Calculations on ilmenite-type MnNiO3 (R-3) (+1.5% uniaxial strain along [1-100]) with PET-OMat-S (machine-learned potential) (remark: not the ground state) yield an energy relative to the unstrained cell of 1.615 meV/atom and a uniaxial stress, positive in tension of 3.510 GPa.
Calculations on a sheet of WMoSe4 with HSE06@PBE (remark: doubtful: the step to a band edge, which was taken from another method's bands, may not hold here) yield an ionization energy of 5.34 eV.
With DFT (PBEsol), we obtain for trigonal Mn2PCl (P3m1) (spins ferromagnetic) (remark: doubtful) an energy of formation of -0.06 eV/atom.
With r2SCAN meta-GGA, we obtain for hcp silver a density of states within about 0.2 eV of the Fermi level of 0.275 states/eV per atom and a mean Fermi velocity of 13.91 10⁵ m/s.
Calculations on trigonal ordered Hf0.4Zr0.6S1.4Se0.6 (P3m1) (+3% biaxial strain in the (0001) plane) with HSE06@PBE yield a computed smallest direct gap of 2.101 eV.
With HSE06@PBE, we obtain for rhombohedral Ga3PO7 (R3m) (+1% biaxial strain in the (0001) plane) a computed band gap of 4.73 eV.
With DFT (PBEsol), we obtain for LiTaF3 (P63/mmc) (-1.6% uniaxial strain along [1-100]) a density of states within about 0.2 eV of the Fermi level of 0.894 states/eV per atom, an energy relative to the unstrained cell of 0.067 meV/atom and a uniaxial stress, positive in tension of -0.067 GPa.
Calculations on LuFe2O4 (R-3m) (spins ferromagnetic) with DFT (PBEsol) yield a net moment of 1.29 μB/atom. Experimentally, LuFe2O4 (charge-ordered layered rhombohedral-derived, R-3m) has a saturation moment per atom of 0.4143 μB (magnetisation).
With r2SCAN meta-GGA, we obtain for monoclinic HfMoZrNbO8 (P2) (remark: doubtful: it includes the strain energy of another functional's geometry) an energy of formation of -3.08 eV/atom.
Calculations on orthorhombic SnPb2S3 (Immm) (+3% biaxial strain in the (001) plane) with DFT (PBEsol) yield a lowest optical phonon at the zone centre (negative if imaginary) of -94.23 cm⁻¹.
With PET-OMat-S (machine-learned potential), we obtain for tetragonal V2CN (P4/mmm) (-1.6% biaxial strain in the (110) plane) an energy relative to the unstrained cell of 10.09 meV/atom and a mean in-plane stress, positive in tension of -11.88 GPa.
Calculations on quartz (silica) (P3_221) (+1.2% biaxial strain in the (0001) plane) with DFT (PBEsol) yield a computed smallest direct gap of 5.952 eV. When unstrained SiO2 (P42/mnm) is measured, the optical gap is 8.75 eV (single crystal, 290 K, optical absorption threshold).